Hf<sub>4</sub>RhZn (space group P4/mmm, tetragonal)
functional: PBEsol
V/N: 19 Å^3/atom

Zr<sub>2</sub>Ti<sub>3</sub>MoC<sub>6</sub> (space group P4/mmm, tetragonal)
functional: LDA
computed bandgap energy: 0.0 eV

Ga<sub>3</sub>AlAs<sub>3</sub>N (space group R3m, rhombohedral)
functional: PET-MAD-S 1.6 (machine-learned potential)
V/N: 20 Å^3/atom

NiRu<sub>3</sub>Cu<sub>8</sub> (space group P-3m1, trigonal), lattice fixed to that of Co<sub>3</sub>NiCu<sub>8</sub>
functional: BEEF-vdW
density of states within about 0.4 eV of the Fermi energy: 0.717 states/eV per atom

wurtzite-derived ZnSiN<sub>2</sub>, (001)-plane biaxial strain: -0.5%
functional: PBEsol
V/N: 10 Å^3/atom

MoWF10 (space group P-1)
functional: r2SCAN+rVV10
W–neighbour distance averaged over the 6 closest atoms: 1.873 angstrom

chalcopyrite ZnGeP2 (space group I-42d)
functional: r2SCAN+D3(BJ)
remark: without LO-TO splitting
top zone-centre optical mode: 402 cm^-1
measured: highest zone-centre phonon = 399 cm⁻¹ (optical phonon spectroscopy)

Sr2NbO4 (space group I4/mmm), at 20 GPa
functional: MACE-MPA-0 (machine-learned potential)
remark: without LO-TO splitting
top zone-centre optical mode: 761 cm^-1

SrCa3Ag8 (space group Cm)
functional: LDA
density of states within about 0.4 eV of the Fermi energy: 0.380 states/eV per atom
enthalpy of mixing ΔH<sub>mix</sub> from the Imma end members CaAg<sub>2</sub> and SrAg<sub>2</sub>: 5.512 meV/atom

ordered In<sub>0.2</sub>Ga<sub>0.4</sub>Al<sub>0.4</sub>As (space group Cm, monoclinic)
functional: PBEsol
electron effective mass: 0.05 m_e

Ca<sub>3</sub>LaFe<sub>4</sub>C<sub>4</sub> (space group I4mm, tetragonal), -1.5% biaxial strain parallel to (100), zero out-of-plane strain
functional: PBEsol
remark: without LO-TO splitting
top zone-centre optical mode: 630 cm^-1

ordered LaOBr<sub>0.25</sub>Cl<sub>0.25</sub>I<sub>0.5</sub> (space group I4mm, tetragonal)
functional: HISS+SOC
m<sub>h</sub>* (harmonic average over directions): 0.710 m_e
Voigt–Reuss–Hill shear modulus: 19.25 GPa
Young's modulus (Voigt–Reuss–Hill average): 45.29 GPa
Γ-point frequency of the computational cell's topmost phonon branch: 552.9 cm^-1
enthalpy of mixing ΔH<sub>mix</sub> from the P4mm end members La<sub>2</sub>O<sub>2</sub>ClI and La<sub>2</sub>O<sub>2</sub>BrI: 2.284 meV/atom
ν (Hill average): 0.176